With PBEsol, we obtain for trigonal Pd1 Rh2 (P-3m1) a cell length a of 2.694 Å, a unit-cell edge length c of 6.605 Å, a ρ<sub>calc</sub> of 12.49 g/cm3 and an average nearest-neighbour interatomic distance of 2.654 Å.
With r2SCAN, we obtain for NiAgCu5 (R3m) a cell length a of 2.599 Å, a unit-cell edge length c of 43.83 Å, a ρ<sub>calc</sub> of 9.412 g/cm3 and an average nearest-neighbour interatomic distance of 2.515 Å.
With HSE06, we obtain for monoclinic Au2 Cd1 S3 Si1 Te1 (Cm) a cell length a of 8.436 Å, a b-axis length of 7.963 Å, a unit-cell edge length c of 7.132 Å, a ρ<sub>calc</sub> of 6.465 g/cm3, an average nearest-neighbour interatomic distance of 2.301 Å and a β (conventional cell) of 125.6 °.
With HSE06+D3, we obtain for monoclinic Br2 Cl2 Li1 Tl1 (Cm) a cell length a of 13.88 Å, a b-axis length of 3.981 Å, a unit-cell edge length c of 6.547 Å, a ρ<sub>calc</sub> of 4.544 g/cm3, an average nearest-neighbour interatomic distance of 2.552 Å and a β (conventional cell) of 116.7 °.
With r2SCAN, we obtain for monoclinic Ba1 Fe1 La1 O6 Sn1 (Pc) (FM state) a cell length a of 5.720 Å, a b-axis length of 5.744 Å, a unit-cell edge length c of 9.869 Å, a ρ<sub>calc</sub> of 6.863 g/cm3, an average nearest-neighbour interatomic distance of 2.137 Å and a β (conventional cell) of 125.3 °.
Calculations on monoclinic Ga3 S4 Sb1 Te2 (Cm) with HSE06 yield a cell length a of 12.40 Å, a b-axis length of 7.197 Å, a unit-cell edge length c of 8.077 Å, a ρ<sub>calc</sub> of 4.225 g/cm3, an average nearest-neighbour interatomic distance of 2.376 Å and a β (conventional cell) of 128.8 °.
Calculations on monoclinic Cd1 I6 Mg2 (C2/m) (under 4 GPa) with HSE06+D3 yield a cell length a of 17.38 Å, a b-axis length of 4.036 Å, a unit-cell edge length c of 7.976 Å, a ρ<sub>calc</sub> of 5.600 g/cm3, an average nearest-neighbour interatomic distance of 2.856 Å and a distance from magnesium to the closest atom in its first coordination shell of 2.846 Å.
Calculations on tetragonal Al2 Ga2 N5 Sc1 (I-4m2) ((001) biaxial strain, ε = -0.5%) with HSE06 yield a cell length a of 3.176 Å, a unit-cell edge length c of 22.79 Å, a ρ<sub>calc</sub> of 4.456 g/cm3, an average nearest-neighbour interatomic distance of 1.934 Å, a distance from scandium to the closest atom in its first coordination shell of 2.066 Å and a maximum distance from Sc to its first-shell neighbors of 2.066 Å.
With PBEsol, we obtain for cubic Ga1 Mn1 Mo4 Se8 (F-43m) ((111) biaxial strain, ε = -1%) a cell length a of 10.40 Å, a ρ<sub>calc</sub> of 6.739 g/cm3, an average nearest-neighbour interatomic distance of 2.365 Å, a distance from molybdenum to the closest atom in its first coordination shell of 2.417 Å, a maximum distance from Mo to its first-shell neighbors of 2.423 Å and an ε<sub>zz</sub> (z normal to the (111) plane) of 1.061 %.
Calculations on Al8PAs3Sb4 (C2) (-0.75% uniaxial strain along [010]) with r2SCAN yield a cell length a of 8.375 Å, a b-axis length of 11.66 Å, a unit-cell edge length c of 8.379 Å, a ρ<sub>calc</sub> of 3.892 g/cm3, an average nearest-neighbour interatomic distance of 2.493 Å and a distance from antimony to the closest atom in its first coordination shell of 2.647 Å.
Calculations on MnP-type PdSn with r2SCAN yield a cell length a of 6.148 Å, a b-axis length of 3.915 Å, a unit-cell edge length c of 6.488 Å, a ρ<sub>calc</sub> of 9.575 g/cm3, an average nearest-neighbour interatomic distance of 2.668 Å and a distance from tin to the closest atom in its first coordination shell of 2.668 Å. Experiment gives it a = 6.13 Å (oP8, on the paper's own axes).
Calculations on monoclinic Cu1 O8 V3 (C2/m) ((010) biaxial strain, ε = -0.5%) with r2SCAN yield a cell length a of 8.193 Å, a b-axis length of 5.574 Å, a unit-cell edge length c of 6.328 Å, a ρ<sub>calc</sub> of 3.967 g/cm3, an average nearest-neighbour interatomic distance of 1.732 Å and a distance from copper to the closest atom in its first coordination shell of 1.877 Å.
Calculations on tetragonal B1 C1 Fe1 Hf1 (P4/nmm) ((001) biaxial strain, ε = +3%) with PBEsol (remark: not the ground state) yield a cell length a of 3.388 Å, a unit-cell edge length c of 7.490 Å, a ρ<sub>calc</sub> of 9.934 g/cm3, an average nearest-neighbour interatomic distance of 1.832 Å, a distance from hafnium to the closest atom in its first coordination shell of 2.162 Å and a maximum distance from Hf to its first-shell neighbors of 2.404 Å.
With PBEsol, we obtain for hexagonal Ca1 Sn1 Zn1 (P6<sub>3</sub>/mmc) a cell length a of 4.557 Å, a unit-cell edge length c of 7.905 Å, a ρ<sub>calc</sub> of 5.236 g/cm3 and an average nearest-neighbour interatomic distance of 2.851 Å.
Calculations on monoclinic Cr1 Fe1 Ru2 Ta2 (C2/m) with r2SCAN (remark: doubtful) yield a cell length a of 8.426 Å, a b-axis length of 5.180 Å, a unit-cell edge length c of 4.850 Å, a ρ<sub>calc</sub> of 12.80 g/cm3, an average nearest-neighbour interatomic distance of 2.577 Å and a β (conventional cell) of 124.5 °.
With HSE06, we obtain for trigonal Ba1 Pb2 Te3 (P-3m1) a cell length a of 4.731 Å, a unit-cell edge length c of 11.60 Å, a ρ<sub>calc</sub> of 6.903 g/cm3, an average nearest-neighbour interatomic distance of 3.319 Å, a distance from lead to the closest atom in its first coordination shell of 3.291 Å and a maximum distance from Pb to its first-shell neighbors of 3.291 Å.
With r2SCAN+rVV10, we obtain for monoclinic Mo1 Se4 Sn1 (Cm) (under 8 GPa) a cell length a of 11.52 Å, a b-axis length of 3.410 Å, a unit-cell edge length c of 6.403 Å, a ρ<sub>calc</sub> of 7.167 g/cm3, an average nearest-neighbour interatomic distance of 2.545 Å and a distance from tin to the closest atom in its first coordination shell of 2.703 Å.
Calculations on monoclinic Cd1 Cu1 O4 Zn2 (P2/m) (under 8 GPa) with r2SCAN yield a cell length a of 5.289 Å, a b-axis length of 3.058 Å, a unit-cell edge length c of 5.305 Å, a ρ<sub>calc</sub> of 7.520 g/cm3, an average nearest-neighbour interatomic distance of 2.038 Å and a distance from oxygen to the closest atom in its first coordination shell of 1.951 Å.
Calculations on orthorhombic Cl1 Ge1 H3 (Cmc2<sub>1</sub>) with HSE06+D3 yield a cell length a of 7.234 Å, a b-axis length of 5.607 Å, a unit-cell edge length c of 8.392 Å, a ρ<sub>calc</sub> of 2.168 g/cm3, an average nearest-neighbour interatomic distance of 1.651 Å and a distance from germanium to the closest atom in its first coordination shell of 1.515 Å.
Calculations on C20H16Br4FeS8Se8 (P-1) (-2.4% biaxial strain in the (010) plane) with r2SCAN+D3(BJ) yield a cell length a of 6.498 Å, a b-axis length of 8.338 Å, a unit-cell edge length c of 32.42 Å, a ρ<sub>calc</sub> of 2.881 g/cm3, an average nearest-neighbour interatomic distance of 1.459 Å and a distance from iron to the closest atom in its first coordination shell of 2.341 Å.
Calculations on tetragonal Nb1 Pt5 Zn2 (I4/mmm) with r2SCAN yield a cell length a of 3.966 Å, a unit-cell edge length c of 15.24 Å, a ρ<sub>calc</sub> of 16.61 g/cm3, an average nearest-neighbour interatomic distance of 2.699 Å, a distance from zinc to the closest atom in its first coordination shell of 2.668 Å and a maximum distance from Zn to its first-shell neighbors of 2.807 Å.
With r2SCAN, we obtain for rhombohedral C3 Hf1 Ta2 V1 (R3m) a cell length a of 3.119 Å, a unit-cell edge length c of 30.34 Å, a ρ<sub>calc</sub> of 12.22 g/cm3, an average nearest-neighbour interatomic distance of 2.168 Å, a distance from tantalum to the closest atom in its first coordination shell of 2.201 Å and a maximum distance from Ta to its first-shell neighbors of 2.293 Å.
Calculations on rhombohedral Be2 S7 Zn5 (R3m) ((0001) biaxial strain, ε = +3%) with HSE06 yield a cell length a of 3.831 Å, a unit-cell edge length c of 63.33 Å, a ρ<sub>calc</sub> of 3.524 g/cm3, an average nearest-neighbour interatomic distance of 2.267 Å, a distance from sulfur to the closest atom in its first coordination shell of 2.087 Å and a maximum distance from S to its first-shell neighbors of 2.352 Å.
With r2SCAN, we obtain for In3Al2Sb2As3 (Imm2) a cell length a of 4.319 Å, a b-axis length of 4.337 Å, a unit-cell edge length c of 30.55 Å, a ρ<sub>calc</sub> of 5.030 g/cm3, an average nearest-neighbour interatomic distance of 2.624 Å and a distance from arsenic to the closest atom in its first coordination shell of 2.511 Å.
Calculations on orthorhombic Al5 Nb1 Ti6 (Cmmm) with r2SCAN yield a cell length a of 4.522 Å, a b-axis length of 13.63 Å, a unit-cell edge length c of 6.341 Å, a ρ<sub>calc</sub> of 4.375 g/cm3, an average nearest-neighbour interatomic distance of 2.720 Å and a distance from titanium to the closest atom in its first coordination shell of 2.682 Å.
With r2SCAN, we obtain for LaY5Bi6 (C2/m) a cell length a of 7.814 Å, a b-axis length of 13.53 Å, a unit-cell edge length c of 7.817 Å, a ρ<sub>calc</sub> of 7.830 g/cm3, an average nearest-neighbour interatomic distance of 3.158 Å and a β (conventional cell) of 109.5 °.
Calculations on hexagonal Ga1 N2 Ti3 (P6<sub>3</sub>/mmc) (under 7.5 GPa) with r2SCAN yield a cell length a of 2.961 Å, a unit-cell edge length c of 17.92 Å, a ρ<sub>calc</sub> of 5.889 g/cm3, an average nearest-neighbour interatomic distance of 2.171 Å, a distance from gallium to the closest atom in its first coordination shell of 2.721 Å and a maximum distance from Ga to its first-shell neighbors of 2.961 Å.
With r2SCAN, we obtain for tetragonal O7 Ru2 Sr3 (I4/mmm) a cell length a of 3.939 Å, a unit-cell edge length c of 20.30 Å, a ρ<sub>calc</sub> of 6.084 g/cm3, an average nearest-neighbour interatomic distance of 2.121 Å, a distance from strontium to the closest atom in its first coordination shell of 2.443 Å and a maximum distance from Sr to its first-shell neighbors of 2.796 Å. Experiment gives it a = 3.89, c = 20.552 Å (diffraction).
Calculations on monoclinic Ac1 Ba2 I2 La1 O4 (Pm) (Amm2 site ordering, fraction of unlike pairs = 76%) with HSE06 yield a cell length a of 6.209 Å, a b-axis length of 6.123 Å, a unit-cell edge length c of 7.816 Å, a ρ<sub>calc</sub> of 5.834 g/cm3 and an average nearest-neighbour interatomic distance of 2.677 Å.
Calculations on tetragonal B1 Sb2 Sc4 (I4/mmm) with r2SCAN yield a cell length a of 4.558 Å, a unit-cell edge length c of 14.84 Å, a ρ<sub>calc</sub> of 4.678 g/cm3, an average nearest-neighbour interatomic distance of 2.492 Å, a distance from boron to the closest atom in its first coordination shell of 2.279 Å and a maximum distance from B to its first-shell neighbors of 2.342 Å.
With r2SCAN, we obtain for trigonal As3 Ga1 In7 Sb5 (P3m1) (under 4 GPa) a cell length a of 4.363 Å, a unit-cell edge length c of 28.91 Å, a ρ<sub>calc</sub> of 5.946 g/cm3, an average nearest-neighbour interatomic distance of 2.653 Å, a distance from gallium to the closest atom in its first coordination shell of 2.595 Å and a maximum distance from Ga to its first-shell neighbors of 2.615 Å.
With r2SCAN+rVV10, we obtain for trigonal Br6 Ru1 Ti1 (P-31m) ((0001) biaxial strain, ε = -0.5%) a cell length a of 6.440 Å, a unit-cell edge length c of 5.993 Å, a ρ<sub>calc</sub> of 4.847 g/cm3, an average nearest-neighbour interatomic distance of 2.516 Å, a distance from ruthenium to the closest atom in its first coordination shell of 2.515 Å and a maximum distance from Ru to its first-shell neighbors of 2.515 Å.